PET-OMat-S (machine-learned potential) run on Ir2Rh3Pt2 [P-1, triclinic] finished: volume = 14.6 Å³ per atom
DFT-PBEsol run on monoclinic ZrMo2O8 [C2/c, monoclinic] finished: volume = 12.9 Å³ per atom; vs measured: volume = 13.00 Å³/atom (diffraction)
r2SCAN+D3(BJ) run on Hf4SSe6Te [Cm] finished: volume = 25.8 Å³ per atom
DFT-PBEsol run on Ba3AsPO2Se6 [P3m1, trigonal] finished: volume = 27.3 Å³ per atom